Experimentally, CaTe (Fm-3m) at ambient pressure has an optical gap of 4.1 eV. hexagonal calcium telluride [P6_3/mmc] (under a pressure of 1.5 GPa, initially wurtzite-type) was studied in GW (G0W0 from HSE06), where its calculated band gap equals 3.79 eV.
orthorhombic Ir2Mg4Sc3Y [Amm2] (-2.25% (010) biaxial strain, out-of-plane dimension fixed) was studied in PET-OMAD-S (machine-learned potential), where its lowest optical phonon at the zone centre (negative if imaginary) equals 105.6 cm⁻¹.
Within r2SCAN, tetragonal GeO8Ti3 [P-4m2] (remark: without LO-TO splitting) is found to have a top optical phonon of 734 cm-1.
Within LDA (VWN), cubic NbW [Fd-3m] (using the TaNb cell parameters) is found to have a density of states within about 0.2 eV of the Fermi level of 0.784 states/eV per atom and a mean Fermi velocity of 6.272 10⁵ m/s.